Computed values

Within SCAN+rVV10, Cr$_2$SbTe$_6$ (space group P$\bar{3}$1m) is found to have a magnetic moment per atom of 0.54 μ_B/atom.

MgBeGe$_2$P$_4$ (space group I$\bar{4}$) was studied in r²SCAN, where its mass per unit volume equals 3.188 g cm⁻³, its mean distance to the closest neighbouring atom equals 2.281 Å, its a equals 5.424 Å, its cell length c equals 10.71 Å and its Ge-site bond length averaged over the 4 nearest neighbours equals 2.339 Å.

BaMn$_2$Ge$_2$ (space group I4/mmm) (spins alternating (100) planes) was studied in GGA-PBEsol, where its density of states within about 0.4 eV of the Fermi energy equals 0.666 states/eV per atom, its maximum site-projected spin moment equals 2.819 Bohr magnetons and its energy relative to the FM-initialized state equals 23.80 meV per Mn atom. As measured, BaMn2Ge2 (I4/mmm) has an ordered moment of 3.6 μB (for Mn, 2 K, neutron diffraction).

Within EV93, ZrHfCu (space group P4/mmm) is found to have a density of states within about 0.2 eV of the Fermi energy of 0.542 states/eV per atom.

Within HSE, Sr$_2$CdAl$_7$ (space group P$\bar{4}$m2) is found to have an E$_{form}$ of -0.26 eV/atom.

NbTa3Co7Cu (space group P3m1) was studied in MGGAC, where its magnetic moment per atom equals 0.83 μ_B/atom.

CuHgInTe3 (space group Cm) was studied in PBEsol+U, where its theoretical energy band gap equals 0.00 eV.

LaLuP$_2$ (space group R$\bar{3}$m) (P2/m order with 50% unlike pairs) was studied in TM (remark: doubtful: it includes the strain energy of another functional's geometry), where its total-energy difference E − E(ordered R$\bar{3}$m) equals -0.020 meV atom⁻¹.